{"compound": "2H-ZnS", "system": "under 8 GPa", "observed": "ZnS (P63mc) at ambient pressure: volume 19.81 Å³/atom (diffraction)", "method": "PBEsol", "cell volume per atom [Å³ per atom]": 18}